First-principles data

Calculations on monoclinic Mg3HgO4 (space group No. 10) with r²SCAN yield a θD from the mean sound velocity of 483.8 K.
With PBEsol, we obtain for Heusler TiCo2Sn a θD from the mean sound velocity of 431.6 K.
With rigid-ion Morse (force field), we obtain for trigonal MgZnO2 (space group No. 156) a θD from the mean sound velocity of 418.4 K.
Calculations on monoclinic Al5P3As2 (space group No. 8) with PET-OMat-S (machine-learned potential) yield a θD from the mean sound velocity of 460.0 K.
With PET-OMat-S+D3(BJ) (machine-learned potential), we obtain for monoclinic B2Al3As4Sb (space group No. 8) a θD from the mean sound velocity of 348.9 K.
With PBE, we obtain for monoclinic zinc metasilicate (ZnSiO3) (space group No. 12) a θD from the mean sound velocity of 553.7 K.
With PBEsol, we obtain for tetragonal lithium indium selenide (LiInSe2) (space group No. 115) a θD from the mean sound velocity of 197.0 K. As measured, LiInSe2 (Pna21) has a Debye temperature of 265 K (calorimetric, adiabatic microcalorimetry from 2 K).
Calculations on orthorhombic K2Au2GeSe4 (space group No. 70) with PBE yield a θD from the mean sound velocity of 120.3 K.